Crystal	Space group	System	Theory	Result	observed
rhombohedral ordered InP0.2As0.2Sb0.6	R3m, no. 160	-	DFT-PBEsol	unit-cell parameter a 4.460 Å; c-axis length 54.73 Å; ρ_calc 5.522 g/cc; ⟨dNN⟩ 2.684 Å	-
orthorhombic Na2LiCr4O8	Pmmn, no. 59	-	PBE+U	unit-cell parameter a 3.005 Å; unit-cell parameter b 10.82 Å; c-axis length 10.23 Å	-
orthorhombic thallium(I) metavanadate	Pbcm, no. 57	-	DFT-PBEsol	unit-cell parameter a 5.170 Å; unit-cell parameter b 10.95 Å; c-axis length 5.760 Å; ρ_calc 6.177 g/cc; ⟨dNN⟩ 1.906 Å	a = 5.16, b = 11.22, c = 5.73 Å (X-ray diffraction, on the paper's own axes), density = 6.09 g/cm³ (290 K)
CuAu-ordered GaAs0.5P0.5	-	+3% (001) biaxial strain	DFT-PBE	unit-cell parameter a 4.096 Å; c-axis length 5.480 Å; ρ_calc 4.431 g/cc; ⟨dNN⟩ 2.450 Å; minimum distance from As to its nearest neighbors 2.492 Å; longest As–X distance (X = first-shell neighbor) 2.492 Å	-